First-principles data

Crystal & Space group & Case & Functional & Remark & Result & measured \\
\hline
PbSiGe$_6$ & I$\bar{4}$, No. 82 & biaxial ε$_∥$ = +2%, (001) plane & GFN1-xTB (tight binding) & - & theoretical band gap 0.00 eV & - \\
Pd & Fm-3m & -0.8% biaxial strain in the (110) plane & PET-OMat-S (machine-learned potential) & - & volume 15.2 Å³ per atom & unstrained Pd (Fm-3m): volume = 14.75 Å³/atom (diffraction) \\
RuPdZnGa & F$\bar{4}$3m, No. 216 & - & DFT (LDA) & - & theoretical band gap 0.00 eV & - \\
CsAgTe & P6$_3$/mmc, No. 194 & - & SevenNet-0 (machine-learned potential) & without LO-TO splitting & highest-frequency Γ mode without LO–TO splitting 121 cm⁻¹ & - \\
Co2NiAl & P4/mmm & - & PET-OMat-S (machine-learned potential) & - & volume 11.4 Å³ per atom & - \\
Mg$_6$TeS$_5$ & Cm, No. 8 & - & HSE06+D3(BJ) & - & effective mass of electrons 0.26 m_e & - \\
NaLiSrSe$_2$ & P3m1, No. 156 & - & WC & - & ΔE$_{mix}$ vs. P$\bar{3}$m1 Li$_2$SrSe$_2$ and P$\bar{3}$m1 Na$_2$SrSe$_2$ 25.31 meV/atom & - \\
CN6O & Pnma & - & r2SCAN+D3(BJ) & - & longest N bond length in the first coordination shell 1.399 angstrom & - \\
wurtzite magnesium telluride & - & - & hybrid DFT (HSE06) & - & theoretical band gap 3.31 eV & band gap = 3.49 eV (β, wurtzite, direct) \\
LaCuZn$_2$ & R3m, No. 160 & same cell size and shape as LaPtZn$_2$ & DFT (r2SCAN) & - & phonon-limited in-plane resistivity ρ$_{ab}$ at 300 K 45.40 micro-ohm cm; phonon resistivity ρ$_{ph}$ parallel to c at T = 300 K 187.9 micro-ohm cm; electron-phonon coupling constant λ 1.156; electronic mean free path at T = 300 K 3.619 nm & - \\
Th2As2Se & P-3m1 & - & SevenNet-0 (machine-learned potential) & - & formation energy from the elements -1.27 eV/atom & - \\
Ti4Al3 & P6/mmm & - & HISS & - & theoretical band gap 0.00 eV & - \\